Calculated properties

1. Ni2CuSi4 in R-3m: r2SCAN meta-GGA L* value 76, color coordinate a* -4, CIELAB b* 1, C* (CIELAB color) 4
2. AgVF6 in C2/m: r2SCAN meta-GGA energy separation ΔE to the next valence band 0.09 eV
3. RbZn4As2P in P4/mmm: r2SCAN meta-GGA formation enthalpy -0.4 eV per atom
4. Ge2VSe4 in R-3m: r2SCAN with spin–orbit coupling magnetic anisotropy constant K 0.083 MJ/m³, magnetic anisotropy ΔE 0.080 meV per magnetic atom
5. Tl3MnCr3Se8 in R-3m: r2SCAN meta-GGA zz component of the Tl electric-field-gradient tensor in its principal axis system -11.5 ×10²¹ V/m², asymmetry parameter of the electric field gradient at Tl 0.02, zz component of the Mn electric-field-gradient tensor in its principal axis system 0.83 ×10²¹ V/m², asymmetry parameter of the electric field gradient at Mn 0.00, modulus of the manganese nuclear quadrupole coupling e²Qq/h 6.60 MHz, highest NQR transition frequency for Mn 1.98 MHz
6. BaBeUN3 in P21/m: r2SCAN meta-GGA modulus of the beryllium nuclear quadrupole coupling e²Qq/h 0.774 MHz, highest NQR transition frequency for Be 0.387 MHz
7. Li3Mg2NpO6 in C2/m: r2SCAN shifted to the HSE06 gap long-wavelength refractive index 1.85, ε_inf 3.42, optical constant n at 589 nm 1.88, birefringence Δn at long wavelengths 0.102, birefringence at 589 nm 0.107, reciprocal dispersive power 38
8. YSc2Pd4Ga in R-3m: r2SCAN meta-GGA average volume per atom 18 A^3/atom
9. Na6W6O19(SeO3)2 in C2: r2SCAN meta-GGA average volume per atom 13 A^3/atom [measured: volume = 13.12 Å³/atom (298 K, diffraction)]
10. BaMoO4 in C2/m: r2SCAN meta-GGA hydrostatic pressure coefficient of the energy gap 16.7 meV/GPa, calculated band gap volume deformation potential -0.63 eV, calculated rate of change of the minimum vertical gap with the natural logarithm of volume -0.79 eV, B 37.5 GPa [measured: BaMoO4 (scheelite, I41/a): bulk modulus = 56 GPa (high-pressure synchrotron powder X-ray diffraction)]
11. RbBaRhH6 in F-43m: r2SCAN shifted to the HSE06 gap lowest photon energy with direct absorption coefficient α_dir ≥ 10 μm⁻¹ 4.81 eV, direct contribution to the absorption coefficient at 589 nm 0.00 per μm, photovoltaic efficiency limit of a 0.5 μm film from direct optical transitions 0.0 %
12. Ga2TeSe2 in Cc: HSE06 hybrid DFT calculated band gap 2.1 eV
13. C14 Laves phase CsNa2 in P63/mmc: r2SCAN meta-GGA average Bader volume per Cs atom 60.0 Å3, average Bader volume per Na atom 57.8 Å3
14. Sr2Zn4In3Ge in P-4m2: r2SCAN meta-GGA unscreened plasma energy of the conduction electrons 5.05 eV, lowest bare plasma energy over all polarisations 3.62 eV, lowest plasmon energy 11.53 eV, LSPR quality factor −ε′/ε″ (λ = 633 nm) 0.22, solar absorptivity of the opaque material 36 %, visible light transmittance of a 10 nm film 26 %
15. V6O11 in P-1: r2SCAN+U shifted to the HSE06 gap refractive index at 589 nm in a direction 20° from the b axis 3.19, n(589 nm) at 4° from the a axis 3.34, refractive index n for 589 nm light polarised at 19° to the c axis 3.54
16. CuCoF4 in I4/mcm: r2SCAN+U onset of opposite-spin states below the top of the valence band 0.03 eV, energy of the other spin channel's band edge above the conduction band minimum 2.46 eV
17. KIF6 in R-3: r2SCAN meta-GGA conduction-band density-of-states effective mass 8.7 m0, conduction band effective density of states N_c at 300 K 6.5e+20 cm^-3, energy separation between the two lowest conduction bands 0.10 eV, m_h 6.7 m0, hole DOS effective mass 9.5 m0, valence band effective density of states N_v at 300 K 7.3e+20 cm^-3
18. RbCaInCl6 in P-31c: HSE06 hybrid DFT calculated smallest valence-to-conduction band separation at the same k-point 5.40 eV, calculated band gap in the presence of spin-orbit coupling 5.39 eV
19. MgMn2(BO3)2 in R3: r2SCAN+U formation enthalpy -2.5 eV per atom
20. Zr13S24 in P-1: r2SCAN meta-GGA average net Bader charge per Zr atom 2.11 e, average net Bader charge per S atom -1.14 e
21. LaCuAu3 in Cmcm: r2SCAN meta-GGA number of 5d electrons per gold atom in filled states 9.7, mean energy of the filled gold 5d states measured from the Fermi level -4.78 eV
22. K3CaV2O8 in C2/m: r2SCAN meta-GGA modulus of the vanadium nuclear quadrupole coupling e²Qq/h 1.58 MHz, highest NQR transition frequency for V 0.339 MHz
23. LaMgAuIn in F-43m: r2SCAN meta-GGA interband imaginary permittivity ε″ at 0.5 eV 14, interband imaginary permittivity ε″ at 0.75 eV 22, interband imaginary permittivity ε″ at 1 eV 35, interband imaginary permittivity ε″ at 1.25 eV 47, interband imaginary permittivity ε″ at 1.5 eV 31, interband imaginary permittivity ε″ at 2 eV 14
24. Mg2AuAl3 in P63/mmc: r2SCAN meta-GGA R at λ = 450 nm 71 %, R at λ = 550 nm 73 %, R at λ = 633 nm 73 %, R at λ = 650 nm 73 %